First-principles data

| crystal | space group | system | method | remark | cell volume per atom [A^3/atom] | experimental value |
|---|---|---|---|---|---|---|
| δ′-NbN | P63/mmc | - | PBE | - | 10.7 | volume 10.55 Å³/atom (diffraction) |
| Ni4Cd3Si3 | Pm, No. 6 | - | PBEsol | - | 14.5 | - |
| BaPbSn2O6 | P4/mmm | -0.5% uniaxial strain along [100] | SevenNet-l3i5 (machine-learned potential) | - | 14.4 | - |
| BiSbO4 | P-4m2, No. 115 | at a pressure of 12 GPa | MACE-MPA-0 (machine-learned potential) | doubtful | 12.0 | BiSbO4 (C2/c) at ambient pressure: volume 12.86 Å³/atom (293 K, diffraction) |
| CuPt-ordered In0.5Ga0.5As | - | - | PBE | - | 26.7 | - |
| η-AuSn4 | Ccce | +0.5% biaxial strain in the (001) plane | revTPSS | - | 24.9 | unstrained AuSn4 (Aea2): volume 24.84 Å³/atom (diffraction) |
| chalcopyrite CuGaSe2 | I-42d | at 1 GPa | PET-OMat-S (machine-learned potential) | - | 22.3 | CuGaSe2 (I-42d) at ambient pressure: volume 21.76 Å³/atom (293 K, diffraction) |
| ZrTaN2 | P-6m2 | -2.25% uniaxial strain along [11-20] | PBE | - | 11.2 | - |
| MgGaAlSe4 | I-4, No. 82 | at a pressure of 2 GPa | r2SCAN | - | 24.4 | - |
| ordered InP0.25As0.75 | R3m, No. 160 | at a pressure of 2 GPa | PET-OMAD-S (machine-learned potential) | - | 26.6 | - |
| ordered Sc0.25In0.25Al0.25Ga0.25N | Imma, No. 74 | under biaxial strain of +0.8% in the (010) plane | PBEsol | - | 10.5 | - |
| Li9P2N | R-3m, No. 166 | under biaxial strain of +1.5% in the (10-10) plane | PBEsol | - | 16.7 | - |
| TiMoCSn | Pmm2, No. 25 | - | PBE | - | 18.3 | - |
| TaVO4 | Cmmm | +1.6% biaxial strain in the (001) plane | MACE-MPA-0 (machine-learned potential) | - | 11.8 | - |
| ordered Si0.25Ge0.75 | P3m1, No. 156 | - | LDA | - | 21.4 | - |
| Ga2AlSb3 | Imm2, No. 44 | - | PBEsol | - | 29.2 | - |